DFT results

According to PBEsol, a neutral Pt monovacancy (next to 9 Pt and 3 Ru) in Ru3RhPt2 [P3m1] (54-site supercell) has a DOS within ~0.4 eV of EF of 1.050 states/eV per atom.
According to PBEsol+SOC, GdCu2In(110) [Fm-3m] (9.3 Å thick layer) has a DOS within ~0.2 eV of EF of 0.810 states/eV per atom, a largest on-site spin moment of 6.779 μ_B and a largest absolute orbital contribution to an atom's magnetic moment of 0.193 μ_B.
At the PBEsol level, a neutral Te-on-Y antisite in La3Y2ScTe6 [C2/m] (36-atom host supercell, chemical potentials taken from the elemental phases) shows a ΔEf of 2.18 eV.
At the PET-OMat-S (machine-learned potential) level, a Cu-for-Mg substitution in Mg2AuZn3 [R-3m] (1 out of 8) shows a substitution energy of 0.74 eV.
According to r²SCAN, a Mn-for-Sc substitution in Sc2Ru3Ni [R-3m] (1 out of 8) has a DOS within ~0.4 eV of EF of 0.775 states/eV per atom, an electron spin polarization in an energy window around EF of 2.22 %, a total spin magnetic moment of the cell of 4.852 μ_B and a largest on-site spin moment of 4.258 μ_B.
At the SCAN level, BaAg2HfSe4(010) [I222] (11.4 Å thick layer) (remark: doubtful: it includes the strain energy of another functional's geometry) shows a specific surface energy of 0.22 J m-2.
At the r²SCAN level, Ca2Pt7CuP3 [I-4m2] shows a DOS within ~0.4 eV of EF of 0.410 states/eV per atom.
According to r²SCAN, Ca2Ir4ZnGe3 [C222] has an a of 5.903 Å, a length of lattice vector b of 5.907 Å and a unit-cell parameter c of 10.23 Å.
At the r²SCAN level, CaLa2RhO6 [R-3] shows an a of 5.895 Å, a unit-cell parameter c of 13.58 Å, a calculated density of 6.302 g/cm3, a mean NN distance of 2.099 Å and an average O nearest-neighbor distance of 1.996 Å.
At the PBEsol level, the (110) surface of Zr2Pd2AlSb [I-42d] (11.0 Å film) shows a mean NN distance of 2.615 Å, a film thickness (nucleus to nucleus) of 9.127 Å and a shortest nearest-neighbor distance of 2.543 Å.
At the TM level, Ru5AuGa6(001) [Immm] (12.7 Å thick layer) (remark: doubtful: it includes the strain energy of another functional's geometry) shows a specific surface energy of 2.25 J m-2.
According to PBEsol, a (110) film of PtAu3 (about 8 Å thick ({100} on the underlying cubic axes), with Cu for the outermost Au) has a DOS within ~0.2 eV of EF of 0.488 states/eV per atom.
At the r2SCAN+rVV10 level, an O-for-N substitution in KTaN2 [I-42d] (1 out of 16) shows a substitution energy of -1.13 eV.
At the r2SCAN+rVV10 level, NiPd3Cu2Sn2 [Pmmm] shows a volume of 14.6 Å3/atom.
According to LDA+SOC, Hf3N [P6322] (remark: doubtful: the average over energy may be far from the value at the Fermi level itself, and can even change the other way) has a DOS within ~0.4 eV of EF of 0.577 states/eV per atom.
According to HSE06, an Y-for-Ca substitution in CaTi2O4 [Cmcm] (1 out of 6) has a DOS within ~0.4 eV of EF of 0.115 states/eV per atom.
According to PBEsol, Hf3Cu(110) [P4/mmm] (8.8 Å thick layer) (remark: doubtful) has a DOS within ~0.2 eV of EF of 1.221 states/eV per atom.
According to HSE06, Ti3Ge [Cmcm] (remark: doubtful: it includes the strain energy of another functional's geometry) has a formation energy of -0.47 eV/atom.
According to PET-OMAD-S (machine-learned potential), VMo2(010) [P21/m] (10.9 Å thick layer) has a specific surface energy of 2.95 J m-2.
At the r²SCAN level, an As-for-S substitution in RaS2 [C2/c] (1 out of 16) (remark: doubtful) shows a calculated largest energy gap near the Fermi level of 0.851 eV.
According to PBEsol, Ca2ScBiO6 [P21/c] (remark: doubtful) has a hole effective mass (harmonic mean over directions) of 2.003 m0.
According to PET-MAD-S 1.6 (machine-learned potential), ZrSc2Sn [P4/mmm] has a G_VRH of 32.28 GPa, a Young's modulus E in the Hill approximation of 84.53 GPa, an energy relative to the composition-weighted average of Sc3Sn and Zr3Sn in their Pm-3m forms of 25.64 meV atom⁻¹, an isotropic Poisson ratio (VRH) of 0.309, a longitudinal wave speed cL in a polycrystal of 4.593 km/s and an isotropic aggregate VS of 2.413 km/s.
According to r²SCAN, a neutral Ti monovacancy in TiW7 [P4/mmm] (32-site supercell) has a DOS within ~0.4 eV of EF of 0.524 states/eV per atom.
At the WC level, Sc4AsSe4 [I4/m] (remark: doubtful: it includes the strain energy of another functional's geometry) shows a formation energy of -1.62 eV/atom.
According to AK13, SrSn4Se5 [C2/m] has a calculated largest energy gap near the Fermi level of 0.919 eV and a calculated energy gap between occupied and unoccupied states of 0.919 eV.
According to PET-OMat-S (machine-learned potential), Ti4FeNi [P4/mmm] (remark: without LO-TO splitting) has a top zone-centre optical mode of 329 cm^-1.
According to r2SCAN+rVV10, neutral interstitial As in InGa5P5As [Cm] (36-atom host supercell, chemical potentials taken from the elemental phases) has a ΔEf of 3.34 eV.
At the optB88-vdW level, a Sn-for-Se substitution (site 4 of 4) in 6R-tantalum diselenide [R3m] (x_Sn = 6.25%) (remark: doubtful: the cells may differ in a second way, such as a distortion that only some of them made, so their differences needn't come from the stated change) shows a DOS within ~0.4 eV of EF of 0.552 states/eV per atom.
According to r2SCAN+SOC, rock-salt indium monoselenide(001) [Fm-3m] (14.5 Å thick layer) has a WF of 4.26 eV. Experiment gives InSe (R3m) a work function of 4.5 eV ((001) face, XPS secondary-electron cutoff).
According to HSE06, PtPdZn4(110) [C2/m] (13.4 Å thick layer) has a WF of 4.14 eV.
According to r²SCAN, a neutral Zn monovacancy (site 1 of 2) in MgIr4Zn2Ga [P4/mmm] (32-site supercell) has an average outward relaxation of the first-neighbor shell around the defect of -0.048 Å and a maximum host-atom displacement of 0.049 Å.
At the PBEsol level, KNaPdSe2 [Cmc21] shows an a of 3.752 Å, a length of lattice vector b of 11.38 Å, a unit-cell parameter c of 11.51 Å, a calculated density of 4.411 g/cm3, a mean NN distance of 2.719 Å and a shortest nearest-neighbor distance of 2.467 Å.